| Formula | Symmetry | Case | Functional | Remark | Result | measured |
|---|---|---|---|---|---|---|
| LiVF6 | C2/m | neutral Li vacancy, 32-atom cell | r2SCAN meta-GGA | - | mean outward displacement of first-shell atoms from the defect site 0.046 angstrom; largest host-atom relaxation distance 0.104 angstrom | - |
| Cs4Mg2Cd2SbAs3 | Fmm2 | - | r2SCAN meta-GGA | - | v_t (polycrystal) 1.696 km/s; θ_D from elastic constants 174.4 K | - |
| Ni₈Y₃Mg | No. 8 | neutral yttrium-site vacancy (next to 12 Ni and 4 Y), 36-atom cell | r2SCAN meta-GGA | - | mean outward displacement of first-shell atoms from the defect site -0.048 angstrom; largest host-atom relaxation distance 0.549 angstrom | - |
| MoW₃S₆Se₂ | No. 187 | neutral selenium-site vacancy, 36-atom cell, from the pure elements | PET-OMat-S (machine-learned potential) | doubtful: it includes the strain energy of another functional's geometry | defect formation enthalpy ΔH_f 2.5 eV | - |
| PtSiS | No. 29 | (100) slab, 11.5 Å film | HSE06 hybrid DFT | doubtful: it includes the strain energy of another functional's geometry | E_surf 1.4 J m-2 | - |
| MnCu₃LiSe₄ | No. 215 | neutral antisite manganese on the lithium sublattice, 36-atom cell | r2SCAN meta-GGA | - | average DOS within approximately ±0.4 eV of the Fermi level 0.402 states/eV per atom; spin polarization near E_F 72.21 %; total magnetic moment per cell 18 μ_B; maximum local spin moment 4.174 μ_B | - |
| wurtzite CdO | P63mc | (11-20) surface, 14.5 Å film | DFT (PBEsol) | - | ionization energy 5.9 eV | - |
| Sn₂CdPb₃Te₆ | No. 6 | neutral tellurium-site vacancy (next to 2 Cd, 2 Pb and 2 Sn), 24-atom cell, from the pure elements | TM | doubtful: it includes the strain energy of another functional's geometry | defect formation enthalpy ΔH_f 2.1 eV | - |
| ordered RuGe₀.₂₅Si₀.₇₅ | No. 123 | - | DFT (PBEsol) | without LO-TO splitting | ω_max(Γ) 464 cm⁻¹ | - |
| Zn₂MgO₃ | No. 31 | (010) slab, 9.6 Å film | HSE06 hybrid DFT | - | theoretical direct band gap 3.044 eV | Zn2MgO3 (alloy, P63mc): band gap = 3.99 eV (film, optical transmission) |
| ordered Mg₀.₅Zn₀.₅Rh | No. 123 | neutral antisite magnesium on the zinc sublattice, 32-atom cell, from the pure elements | r2SCAN meta-GGA | - | defect formation enthalpy ΔH_f 0.0 eV | - |
| Sn₂Mg₂GeO₈ | No. 5 | - | HSE06 hybrid DFT | - | mixing enthalpy with respect to C2/m Mg₂Ge₃O₈ and C2/m Mg₂Sn₃O₈ 18.66 meV per atom | - |
| Al₅InP₅Sb | No. 8 | neutral phosphorus-site vacancy (site 3 of 5), 36-atom cell, from the pure elements | DFT-LDA | doubtful: it includes the strain energy of another functional's geometry | defect formation enthalpy ΔH_f 4.1 eV | - |
| Y2SnN | R-3m | (11-20) surface, 7.0 Å film | mBEEF | - | average DOS within approximately ±0.2 eV of the Fermi level 0.492 states/eV per atom | - |
| CdPb₄STe₄ | No. 166 | (112̄0) slab, 4.4 Å film | r2SCAN meta-GGA | - | E_surf 0.2 J m-2 | - |
| Sc₅YN₆ | No. 123 | substitutional lead impurity at the scandium site (site 2 of 3), 1 in 20 | r2SCAN+rVV10 | - | theoretical maximum gap around the Fermi energy 0.433 eV; theoretical energy of the lowest unoccupied state relative to the highest occupied state 0.000 eV | - |
| LuLiSTe | No. 156 | (112̄0) slab, 6.1 Å film | HISS+SOC | - | theoretical direct band gap 2.856 eV | - |
| Al₆NiCo | No. 160 | - | DFT (PBEsol) | - | lattice parameter a 2.766 angstrom; c 51.90 angstrom | - |
| VMoNb₂S₈ | No. 25 | - | rVV10 | - | ΔH_f -1.1 eV/atom | - |
| Po | No. 221 | (311) slab, 7.0 Å film | r2SCAN meta-GGA | - | E_surf 0.3 J m-2 | - |
| Hf6VCN6 | I4/mmm | W substituting for Hf (site 3 of 3), 16.7% W | r2SCAN+SOC | - | average DOS within approximately ±0.4 eV of the Fermi level 0.416 states/eV per atom | - |
| ZnRh₅Mo₄ | No. 123 | (101) slab, 8.1 Å film | HISS | - | theoretical bandgap energy 0.0 eV | - |
| YAl6 | P4/nbm | - | r2SCAN meta-GGA | - | lattice parameter a 5.862 angstrom; c 7.861 angstrom | - |
| Ca₂TeF₂ | No. 139 | substitutional sodium impurity at the calcium site, 1 in 10 | rMS-RPBEl | doubtful: it includes the strain energy of another functional's geometry | substitution energy 2.1 eV | - |
| V3Mo | - | (100) film, about 9 Å thick ({100} on the underlying cubic axes), with Nb for the outermost V | DFT (PBEsol) | - | WF 4.2 eV | - |
| CuRb₂Cs₃Sb₂ | No. 166 | (101̄0) slab, 9.0 Å film | HSE06 hybrid DFT | - | average nearest-neighbour interatomic distance 3.266 angstrom; height difference between the highest and lowest nuclei in the film 11.49 angstrom; shortest interatomic distance d_min 2.525 angstrom | - |
| AlGa₅InSb₇ | No. 8 | substitutional germanium impurity at the antimony site (site 4 of 7), 1 in 21 | r2SCAN meta-GGA | - | lattice parameter a 7.549 angstrom; lattice parameter b 4.359 angstrom; c 25.14 angstrom; average bond length at the dopant site (4 nearest neighbors) 2.512 angstrom; lattice volume change on a per-atom basis -1.220 % | - |
| Ti15FeIn8N8 | P3m1 | - | rev-vdW-DF2 | - | average DOS within approximately ±0.4 eV of the Fermi level 0.562 states/eV per atom; spin polarization near E_F -5.63 %; maximum local spin moment 2.291 μ_B | - |
| WNb₅C₂N₄ | No. 156 | substitutional boron impurity at the nitrogen site (site 4 of 4), 1 in 16 | PET-OMAD-S (machine-learned potential) | - | substitution energy 3.2 eV | - |
| BiGaO3 | P21/c | Mg substituting for Ga, 1 in 8 | HSE03 | - | theoretical maximum gap around the Fermi energy 3.025 eV; theoretical energy of the lowest unoccupied state relative to the highest occupied state 1.023 eV; total magnetic moment per cell 1 μ_B; maximum local spin moment 0.199 μ_B | - |
| Bi₃Ga₃Zr₁₀ | No. 189 | neutral antisite bismuth on the zirconium sublattice (next to 3 Bi, 2 Ga and 10 Zr), 32-atom cell | r2SCAN meta-GGA | - | average DOS within approximately ±0.4 eV of the Fermi level 0.636 states/eV per atom | - |
| CrLaP₂O₈ | No. 147 | substitutional germanium impurity at the phosphorus site, 1 in 6 | TASK | - | total magnetic moment per cell 7.999 μ_B; maximum local spin moment 2.859 μ_B | - |